Task: estimate the vdW-DF3-opt2 result for TbPO4 (I41/amd).
Answer: unit-cell parameter a 6.923 Å and c-axis lattice parameter 6.063 Å
As measured, TbPO4 (I41/amd) has a = 6.941, c = 6.07 Å (diffraction).

Q: What does revPBE give for potassium metasilicate (P2$_{1}$/c, #14) (remark: it relaxed far from the starting structure)?
A: The unit-cell parameter a is 6.412 Å, the b lattice parameter is 13.667 Å, the c-axis lattice parameter is 16.209 Å and the β angle is 108.45 deg.

Task: estimate the r²SCANh result for LiCu$_{3}$TiS$_{4}$ (P-43m, #215).
Answer: unit-cell parameter a 5.477 Å
In experiments on LiCu3TiS4 (P-43m), a = 5.506 Å (single crystal, 293 K, single-crystal X-ray diffraction).

Q: What does MS2 give for ZrB12 (Fm-3m)?
A: The unit-cell parameter a is 7.371 Å.
When it is measured, a = 7.388 Å (D2_f (UB12 type)).

Q: What does RPBE give for greenockite (cadmium(II) sulfide)?
A: The unit-cell parameter a is 4.254 Å and the c-axis lattice parameter is 6.919 Å.
In experiments on it, a = 4.136, c = 6.714 Å (hexagonal, 300 K).

Task: estimate the rev-vdW-DF2 result for rock salt niobium(III) nitride.
Answer: unit-cell parameter a 4.406 Å
In experiments on it, a = 4.419 Å (rock-salt).

Q: What does PBE0 give for cubic ferrosoferric oxide?
A: The unit-cell parameter a is 8.413 Å.
When it is measured, a = 8.381 Å (14 K, diffraction).

Q: What does PBE+U give for Sc3CrO6 (R-3)?
A: The unit-cell parameter a is 8.830 Å and the c-axis lattice parameter is 10.314 Å.
As measured, it has a = 8.82, c = 10.22 Å.

Q: What does revPBE+D3 give for inverse spinel magnesium ferrite (Imma, #74) (remark: D3 may have made this false)?
A: The unit-cell parameter a is 5.881 Å, the b lattice parameter is 5.963 Å and the c-axis lattice parameter is 8.306 Å.

Task: estimate the vdW-DF3-opt2 result for Cs$_{2}$ZnGe$_{3}$Te$_{8}$ (P2$_{1}$2$_{1}$2$_{1}$, #19).
Answer: unit-cell parameter a 8.156 Å, b lattice parameter 12.981 Å and c-axis lattice parameter 18.805 Å
In experiments on Cs2ZnGe3Te8 (P212121), a = 8.134, b = 13.114, c = 18.826 Å (293 K, diffraction, on the paper's own axes).

Q: What does vdW-DF-cx give for cotunnite-type thorium disulphide?
A: The unit-cell parameter a is 7.217 Å, the b lattice parameter is 4.234 Å and the c-axis lattice parameter is 8.596 Å.
Measurements on it find a = 7.263, b = 4.267, c = 8.617 Å (diffraction, on the paper's own axes).

Q: What does PBE+D3 give for HoIr (Pm-3m, #221)?
A: The unit-cell parameter a is 3.372 Å.
In experiments on it, a = 3.383 Å (diffraction).